DFT results

C40 titanium disilicide (+1% uniaxial strain along [1-100]) was studied in PET-OMat-S (machine-learned potential), where its mean atomic volume equals 14 Å³/atom. Measurements on unstrained TiSi2 (Fddd) find a volume of 14.14 Å³/atom (diffraction). Within PBEsol, Mo₂As₃ in C2/m, No. 12 (-1.6% biaxial strain in the (001) plane) is found to have a mean atomic volume of 16 Å³/atom. Within r2SCAN+D3(BJ), Ce₂GeCl₂ in P-3m1, No. 164 (at 6 GPa) is found to have a mean atomic volume of 24 Å³/atom. cyclododecasulfur (sulphur) (-3% biaxial strain in the (001) plane) was studied in r2SCAN+D3(BJ), where its mean atomic volume equals 24 Å³/atom. As measured, unstrained S (Pnnm) has a volume of 26.05 Å³/atom (diffraction). L12 AlCo₃ (+3% biaxial strain in the (001) plane) was studied in EAM (force field), where its mean atomic volume equals 10 Å³/atom. Within PBEsol, Sc₄CSeS₂ in Cmme, No. 67 is found to have a mean atomic volume of 17 Å³/atom. Ag₅Li₃ in P4/mmm, No. 123 (at 12 GPa) was studied in PBEsol, where its mean atomic volume equals 14 Å³/atom. Within PET-MAD-S 1.6 (machine-learned potential), SrLiZnAs₂ in I-4m2, No. 119 is found to have a mean atomic volume of 21 Å³/atom. Within PET-MAD-S 1.6 (machine-learned potential), brannerite-type zinc metavanadate (+1.5% biaxial strain in the (010) plane) is found to have a mean atomic volume of 11 Å³/atom. When unstrained ZnV2O6 (C2) is measured, the volume is 11.07 Å³/atom (diffraction). TiFeO3 in R3c was studied in LDA, where its mean atomic volume equals 10 Å³/atom. In experiments on TiFeO3 (R-3), the volume is 10.53 Å³/atom (diffraction). scandium(III) selenide in Fddd, No. 70 (+3% uniaxial strain along [001]) was studied in r2SCAN, where its mean atomic volume equals 25 Å³/atom. Ta₂NbSbO₁₀ in Pm, No. 6 (+3% biaxial strain in the (010) plane) was studied in PBEsol, where its mean atomic volume equals 18 Å³/atom. K₂MnCl₄Br₂ in I4/mmm, No. 139 (+2.4% uniaxial strain along [001]) was studied in PBEsol, where its mean atomic volume equals 26 Å³/atom. Within SevenNet-0 (machine-learned potential), MgYCu₂ in P6₃/mmc, No. 194 (at 5 GPa) is found to have a mean atomic volume of 18 Å³/atom. Within EAM (force field), MoMg6 in Fm-3m is found to have a mean atomic volume of 24 Å³/atom. Ba3Al2In4 in C2/m (at 1.5 GPa) was studied in HSE06, where its mean atomic volume equals 31 Å³/atom. CrTi₂HfC₂N₂ in Cm, No. 8 (Cm order with 54% unlike pairs) was studied in PBEsol, where its mean atomic volume equals 10 Å³/atom. CuAg₃Zn₂Si₂S₈ in P1, No. 1 (+1% uniaxial strain along [010]) was studied in r2SCAN, where its mean atomic volume equals 20 Å³/atom. Within optPBE-vdW, PtNb₂S₆ in C2/m, No. 12 (at 2 GPa) is found to have a mean atomic volume of 19 Å³/atom. Sr₂RuSnO₆ in P4/mmm, No. 123 was studied in SevenNet-l3i5 (machine-learned potential), where its mean atomic volume equals 13 Å³/atom. NbMoSeTe₃ in P-6m2, No. 187 was studied in rev-vdW-DF2, where its mean atomic volume equals 25 Å³/atom. lanthanum stannate pyrochlore (-1% uniaxial strain along [001]) was studied in PBEsol, where its mean atomic volume equals 14 Å³/atom. MnFeNi₆ in P4/mmm, No. 123 (at 2 GPa) was studied in PBEsol, where its mean atomic volume equals 11 Å³/atom. Within PBEsol, Fe₃NiSi₄ in R3, No. 146 (at 2.5 GPa) is found to have a mean atomic volume of 11 Å³/atom.